DFT results

Within PET-OMAD-S (machine-learned potential), YNb3C3 (space group P-6m2) (remark: doubtful: it relaxed to a cell whose proportions differ from the given one's by over 8%) is found to have a lowest ω_opt(Γ) (< 0 if imaginary) of -37.40 1/cm. Within PET-MAD-S 1.6+D3(BJ) (machine-learned potential), InGaAl2Se6 (space group Cm) is found to have an average volume per atom of 27.2 Å^3/atom. Within DFT-r2SCAN, ScIn2AlO6 (space group No. 146) (remark: doubtful) is found to have a mh* (harmonic average over directions) of 2.295 m_0. When LiH (Fm-3m) is measured, the volume is 8.45 Å³/atom (diffraction). Within SevenNet-l3i5 (machine-learned potential), NaCl-type LiH is found to have an average volume per atom of 8.0 Å^3/atom. Within DFT (LDA), AlBN2 (space group No. 6) is found to have a calculated minimum direct band gap of 3.045 eV. WMo3Te8 (space group P-6m2) (-1% uniaxial strain along [11-20]) was studied in DFT (LDA), where its strain-induced change in total energy equals 1.033 meV/atom and its σ (uniaxial, tension positive) equals -1.390 GPa. As measured, Mg3As2 (cubic, Ia-3) has a band gap of 2.6 eV. trigonal Mg3As2 was studied in PBE0, where its calculated energy gap equals 2.20 eV. Within DFT-PBEsol, Cs3AuSe (space group No. 194) is found to have an enthalpy of formation of -0.53 eV/atom. RuIrSi4 (space group No. 166) was studied in DFT-PBEsol, where its DOS within ~0.2 eV of EF equals 0.402 states/eV per atom. Al8C5 (space group No. 166) was studied in SevenNet-l3i5 (machine-learned potential), where its C44 equals 20.48 GPa, its Poisson's ratio from the Hill-averaged bulk and shear moduli equals 0.342, its polycrystalline P-wave velocity equals 8.282 km s⁻¹, its polycrystalline transverse sound velocity equals 4.061 km s⁻¹ and its Debye temperature from elastic constants equals 575.5 K. Within DFT-PBE, NaNbS2 (space group No. 194) ((10-10) biaxial strain, ε = -1.5%) (remark: doubtful) is found to have an average electron effective mass of 0.60 m_0. As measured, unstrained FeSi (P213) has a smallest direct gap of 0.08 eV (single crystal, 4.2 K, infrared reflectivity and THz spectroscopy). Within HSEsol, naquite (FeSi) (uniaxial strain ε = -2% along [001]) (remark: doubtful: the step to a band edge, which was taken from another method's bands, may not hold here) is found to have a calculated minimum direct band gap of 1.321 eV.